Formula	Space group	Functional	Remark	Result	observed
Zn3Ti2O7	Cmc21, no. 36	r2SCAN	-	dω_max/dP 3.2 cm-1/GPa; mode gamma of the highest-energy phonon 0.71; K_0 169 GPa	-
DyCo2B2	I4/mmm, no. 139	r2SCAN	-	dω_max/dP 3.6 cm-1/GPa; mode gamma of the highest-energy phonon 0.89; lowest mode Grüneisen parameter γ_i, excluding modes below 50 cm-1 -0.29; K_0 151 GPa	-
ilmenite-type manganese metastannate	-	r2SCAN+U	-	dω_max/dP 4.7 cm-1/GPa; mode gamma of the highest-energy phonon 1.18; lowest mode Grüneisen parameter γ_i, excluding modes below 50 cm-1 0.54; K_0 155 GPa	MnSnO3 (perovskite structure, Pnma): bulk modulus = 196 GPa (powder, isothermal, zero-pressure value from 7-20 GPa data, derivative assumed 4, static compression)
zircon (ZrSiO4)	-	r2SCAN	-	dω_max/dP 5.6 cm-1/GPa; mode gamma of the highest-energy phonon 1.24; lowest mode Grüneisen parameter γ_i, excluding modes below 50 cm-1 -5.6; K_0 223 GPa	bulk modulus = 224.5 GPa (single crystal, isothermal)
Co2TiGe	Fm-3m	r2SCAN	-	dω_max/dP 2.6 cm-1/GPa; mode gamma of the highest-energy phonon 1.92; lowest mode Grüneisen parameter γ_i, excluding modes below 50 cm-1 1.84; K_0 198 GPa	-
chalcopyrite In0.5Ga0.5Sb	-	r2SCAN+rVV10	-	dω_max/dP 6.6 cm-1/GPa; mode gamma of the highest-energy phonon 1.54; lowest mode Grüneisen parameter γ_i, excluding modes below 50 cm-1 -0.4; K_0 51 GPa	-
LaNi4B	P6/mmm, no. 191	r2SCAN	-	dω_max/dP 5.4 cm-1/GPa; mode gamma of the highest-energy phonon 1.44; lowest mode Grüneisen parameter γ_i, excluding modes below 50 cm-1 0.2; K_0 154 GPa	-
InPS4	I-4, no. 82	r2SCAN	-	dω_max/dP 6.8 cm-1/GPa; mode gamma of the highest-energy phonon 0.27; lowest mode Grüneisen parameter γ_i, excluding modes below 50 cm-1 0.15; K_0 21 GPa	-
Ti6Al2C	Fm-3m, no. 225	r2SCAN	In frozen waves, with the same functional and other k-points, the mode nearest to the one at 98 cm⁻¹ lies at 121, so that frequency is doubtful	dω_max/dP 4.8 cm-1/GPa; mode gamma of the highest-energy phonon 1.05; lowest mode Grüneisen parameter γ_i, excluding modes below 50 cm-1 -1.1; K_0 133 GPa	-
BaFe2(P2O7)F2	Pmmn, no. 59	r2SCAN+U	-	dω_max/dP 5.7 cm-1/GPa; mode gamma of the highest-energy phonon 0.41; lowest mode Grüneisen parameter γ_i, excluding modes below 50 cm-1 -0.38; K_0 82 GPa	-
SrSiO3 (strontium metasilicate)	P-1, no. 2	r2SCAN	-	dω_max/dP 7.2 cm-1/GPa; mode gamma of the highest-energy phonon 0.50; lowest mode Grüneisen parameter γ_i, excluding modes below 50 cm-1 0.0; K_0 71 GPa	SrSiO3 (Pm-3m): bulk modulus = 211 GPa (diamond-anvil cell P-V data)
2H-barium manganite	P63/mmc, no. 194	r2SCAN+U	-	dω_max/dP 3.7 cm-1/GPa; mode gamma of the highest-energy phonon 0.51; lowest mode Grüneisen parameter γ_i, excluding modes below 50 cm-1 0.18; K_0 92 GPa	-
BaSr2MgSi2O8	P-3m1, no. 164	r2SCAN	-	dω_max/dP 5.7 cm-1/GPa; mode gamma of the highest-energy phonon 0.62; lowest mode Grüneisen parameter γ_i, excluding modes below 50 cm-1 0.36; K_0 110 GPa	-
BaGe7P12	R-3	r2SCAN	-	dω_max/dP 4.6 cm-1/GPa; mode gamma of the highest-energy phonon 0.52; lowest mode Grüneisen parameter γ_i, excluding modes below 50 cm-1 0.2; K_0 50 GPa	-
IrSn2	Fm-3m, no. 225	r2SCAN	-	dω_max/dP 3.0 cm-1/GPa; mode gamma of the highest-energy phonon 2.60; lowest mode Grüneisen parameter γ_i, excluding modes below 50 cm-1 2.6; K_0 129 GPa	-
MoSi2-type Ti2Zn	I4/mmm	r2SCAN	-	dω_max/dP 3.0 cm-1/GPa; mode gamma of the highest-energy phonon 1.28; lowest mode Grüneisen parameter γ_i, excluding modes below 50 cm-1 1.02; K_0 122 GPa	-
L10 iron palladium	P4/mmm, no. 123	r2SCAN	-	dω_max/dP 3.2 cm-1/GPa; mode gamma of the highest-energy phonon 2.32; lowest mode Grüneisen parameter γ_i, excluding modes below 50 cm-1 2.2; K_0 179 GPa	-
half-Heusler CaAuBi	-	r2SCAN+rVV10	-	dω_max/dP 5.3 cm-1/GPa; mode gamma of the highest-energy phonon 1.79; lowest mode Grüneisen parameter γ_i, excluding modes below 50 cm-1 1.79; K_0 61 GPa	-
tetragonal spinel magnesium manganite	-	r2SCAN+U	In frozen waves, with the same functional and other k-points, the mode nearest to the one at 191 cm⁻¹ lies at 202, so that frequency is doubtful	dω_max/dP 4.5 cm-1/GPa; mode gamma of the highest-energy phonon 0.94; lowest mode Grüneisen parameter γ_i, excluding modes below 50 cm-1 -0.25; K_0 141 GPa	MgMn2O4 (tetragonal spinel, I41/amd): bulk modulus = 156 GPa (high-pressure synchrotron powder XRD)
CrB-type LaGa	Cmcm, no. 63	r2SCAN	-	dω_max/dP 6.5 cm-1/GPa; mode gamma of the highest-energy phonon 1.66; lowest mode Grüneisen parameter γ_i, excluding modes below 50 cm-1 0.2; K_0 48 GPa	-
NaP4N7	C2/c, no. 15	r2SCAN	-	dω_max/dP 1.0 cm-1/GPa; mode gamma of the highest-energy phonon 0.08; lowest mode Grüneisen parameter γ_i, excluding modes below 50 cm-1 0.07; K_0 114 GPa	-
Sr2Nb5O9	P4/mmm, no. 123	r2SCAN	-	dω_max/dP 8.0 cm-1/GPa; mode gamma of the highest-energy phonon 2.24; lowest mode Grüneisen parameter γ_i, excluding modes below 50 cm-1 -0.87; K_0 196 GPa	-
YGe	Pnma, no. 62	r2SCAN	-	dω_max/dP 4.0 cm-1/GPa; mode gamma of the highest-energy phonon 1.64; lowest mode Grüneisen parameter γ_i, excluding modes below 50 cm-1 0.9; K_0 85 GPa	-
Pb3O4	Pbam	r2SCAN	-	dω_max/dP 3.7 cm-1/GPa; mode gamma of the highest-energy phonon 0.28; lowest mode Grüneisen parameter γ_i, excluding modes below 50 cm-1 -1.03; K_0 39 GPa	-